Calculated properties

AuSbSn (#216) by WC -> volume 26.0 Å³ per atom
RbScO₂ (#129), at 3 GPa by DD-RSH-CAM -> calculated smallest direct gap 7.185 eV
KTaO3 (Pm-3m), -1.5% biaxial strain in the (110) plane by WC -> volume 12.4 Å³ per atom [experimental value: unstrained KTaO3 (Pm-3m): volume = 12.69 Å³/atom (298 K, diffraction)]
MgTiIrAl (F-43m), +2.4% biaxial strain in the (001) plane, other dimensions held by WC -> calculated band gap 0.85 eV
Rb₃Li₂I₅ (#71) by PET-OMat-S (machine-learned potential) -> volume 40.1 Å³ per atom
LaIrSn₃ (#107) by LDA -> density of states within about 0.2 eV of the Fermi level 0.349 states/eV per atom
BaSrB₂S₅ (#1) by RS-DDH -> calculated smallest direct gap 4.349 eV
CdGaAlSSe3 (P1), -2% biaxial strain in the (001) plane by r²SCAN -> energy relative to the unstrained cell 2.895 meV/atom, mean in-plane stress, positive in tension -0.942 GPa